Simulation summary

diamond (carbon), (1 1 1) face, d_slab = 18.6 Å, hydrogen termination | non-SCC DFTB+LJ (tight binding) | calculated band gap Eg 7.81 eV [lab value: bulk C (diamond, Fd-3m): band gap 5.5 eV]
γ-cuprous bromide(1 1 0), 15.8 Å slab | DFT (PBEsol) (remark: doubtful: the cells may differ in a second way, such as a distortion that only some of them made, so their differences needn't come from the stated change) | calculated band gap Eg 0.86 eV [lab value: bulk CuBr (zincblende, F-43m): band gap 3.1 eV]
TiO2 (titania) (P42/nmc) | DFT (PBE) | calculated band gap Eg 2.43 eV [lab value: TiO2 (phase not stated): band gap 3.0 eV (298 K)]
Janus SnSSe (P3m1), sheet, 2 layers | HSE06@PBE | calculated band gap Eg 1.46 eV [lab value: SnSSe (alloy, P-3m1): band gap 1.59 eV (nanostructure, diffuse reflectance)]
B1 cadmium(II) oxide(1 1 0), 11.7 Å slab | PBE+D3 | calculated band gap Eg 0.00 eV [lab value: bulk CdO (rock-salt, Fm-3m): band gap 0.8 eV (298 K, indirect)]
HfO2 (hafnia) (P21212), (0 1 0) face, 5.1 Å slab | optB88-vdW | calculated band gap Eg 3.26 eV [lab value: bulk HfO2 (phase not stated): band gap 5.8 eV (approximate)]
wurtzite AlAs (P63mc), (10-10) surface, 10.3 Å film | DFT-LDA (remark: doubtful: the k-points may have missed a band edge, or a crossing of bands) | calculated band gap Eg 1.48 eV [lab value: bulk AlAs (cubic, F-43m): band gap 2.16 eV (indirect)]
Mo2ReS5Se (Cm), two-dimensional structure, 2-layer | optB88-vdW | calculated band gap Eg 0.00 eV
MgCd2Cl6 (P-31m), two-dimensional structure, 1L | HSE06@PBE | calculated band gap Eg 5.55 eV
GeSiC2 (R3m), (11-20) surface, 7.9 Å film, hydrogen-capped | HSE06@PBE | calculated band gap Eg 3.11 eV
InSe (indium monoselenide) (R3m), two-dimensional structure, 2-layer | HSE06@PBE | calculated band gap Eg 1.68 eV [lab value: InSe (rhombohedral gamma, R3m): band gap 1.34 eV (few layers, 12 nm, photoluminescence)]
TiNiSi(0 0 1) (P4/nmm), 18.6 Å slab | DFT (PBEsol) | calculated band gap Eg 0.00 eV
HfTi2Ta3N6 (Pmm2) | DFT-LDA | calculated band gap Eg 0.00 eV
TiSn3S4Te4 (R3m) | DFT-LDA | calculated band gap Eg 0.00 eV
BeZn2SSe2(11-20) (P3m1), 5.7 Å slab | HSE06 hybrid DFT | calculated band gap Eg 3.07 eV
Ga2LaYO6 (R32) | DFT (PBEsol) | calculated band gap Eg 3.75 eV